Simulation summary

- Al2GaLi3O6 [C2/m]: DD-r2SCANH with spin-orbit coupling calculated band gap E_g 9.19 eV
- NaKO [P-1]: r²SCAN volume 18.3 Å³/atom
- ScKCs2Br6 [Fm-3m]: r2SCAN+rVV10 density 3.75 g/cc, E_hull (compound itself excluded from the hull) 14 meV atom⁻¹, cohesive energy 3.60 eV/atom
- CoLaH3 [Cmcm]: PBEsol density 6.31 g/cc, DOS at E_F 0.04 per eV per atom
- L12 Ir3U: PBE density 20.41 g/cc, E_hull (compound itself excluded from the hull) -211 meV atom⁻¹, cohesive energy 7.70 eV/atom, DOS at E_F 0.91 per eV per atom
- TlLiI4 [C2]: PBE formation energy from the elements -0.59 eV/atom
- Ni2RbO4 [P2_1/m]: r²SCAN largest local moment 0.81 μB, magnetization 0.13 T, lowest energy among non-FM spin configurations, referenced to FM 0.0 meV per magnetic atom
- CoMoO5P [Pnma]: r2SCAN+U calculated min. direct gap 2.62 eV
- CdBaSi2O6 [C2/c], gap: HSE06: the Bethe-Salpeter equation (on r2SCAN's bands) E_b^BSE (lowest singlet exciton) 0.611 eV, E(S_1) − E(T_1) 192.8 meV
- Sn2Au3Na [C2/c]: r²SCAN volume 26.9 Å³/atom
- BeK2Si5S12 [P1]: r2SCAN+rVV10 density 2.35 g/cc, E_hull (compound itself excluded from the hull) 0 meV atom⁻¹, cohesive energy 4.32 eV/atom
- Ga2RhCo3V2 [P-4m2]: PBE density 8.63 g/cc, E_hull (compound itself excluded from the hull) 32 meV atom⁻¹, cohesive energy 4.93 eV/atom, DOS at E_F 0.48 per eV per atom
- LiEuOs4P4 [P4/mmm]: r²SCAN density 10.59 g/cc, E_hull (compound itself excluded from the hull) 19 meV atom⁻¹, cohesive energy 5.61 eV/atom, DOS at E_F 0.36 per eV per atom
- AlYSi [Cmcm]: PBE volume 19.7 Å³/atom [experimental value: volume = 19.57 Å³/atom (diffraction)]
- GaNi3 [Pm-3m]: r²SCAN density 9.21 g/cc, E_hull (compound itself excluded from the hull) -29 meV atom⁻¹, cohesive energy 4.48 eV/atom, DOS at E_F 0.52 per eV per atom
- Pt4Ru4Sb [Pmma]: r²SCAN density 15.18 g/cc, E_hull (compound itself excluded from the hull) 61 meV atom⁻¹, cohesive energy 5.67 eV/atom, DOS at E_F 0.74 per eV per atom